DFT results

hexagonal magnesium diboride by PET-OMAD-S (machine-learned potential) → mean atomic volume 9.5 Å^3/atom [experimental value: volume = 9.68 Å³/atom (diffraction)]
Ca₃GeAs (space group Pm3̄m, No. 221) by PET-OMat-S (machine-learned potential) → mean atomic volume 33.4 Å^3/atom
BaS₃ (barium trisulfide) (space group P4̄2₁m, No. 113) by PBEsol → mean atomic volume 23.6 Å^3/atom [experimental value: BaS3 (P21212): volume = 24.16 Å³/atom (diffraction)]
AlB2-type zirconium boride by rev-vdW-DF2 → mean atomic volume 10.3 Å^3/atom [experimental value: volume = 10.18 Å³/atom (diffraction)]
Heusler ZrPd2Al (space group Fm-3m) by PBEsol → mean atomic volume 16.3 Å^3/atom
YGaN₂ (space group P4̄m2, No. 115) by r²SCAN → mean atomic volume 14.7 Å^3/atom
C (space group Fd-3m), +0.8% biaxial strain in the (001) plane by RPBE → mean atomic volume 5.8 Å^3/atom [experimental value: unstrained C (Fd-3m): volume = 5.67 Å³/atom (313 K, diffraction)]
Be4TeSe3 (space group P-43m) by PBEsol → mean atomic volume 18.2 Å^3/atom
BeNi (space group Pm-3m) by PBEsol → mean atomic volume 8.6 Å^3/atom
ScInGaN₃ (space group P3m1, No. 156) by rSCAN → mean atomic volume 11.1 Å^3/atom
BP (space group P63/mmc) by PBEsol → mean atomic volume 10.1 Å^3/atom [experimental value: BP (F-43m): volume = 11.68 Å³/atom (diffraction)]
ZrSiS (zirconium silicon sulfide) (space group P4/nmm, No. 129) by PBEsol → mean atomic volume 16.6 Å^3/atom [experimental value: volume = 16.95 Å³/atom (diffraction)]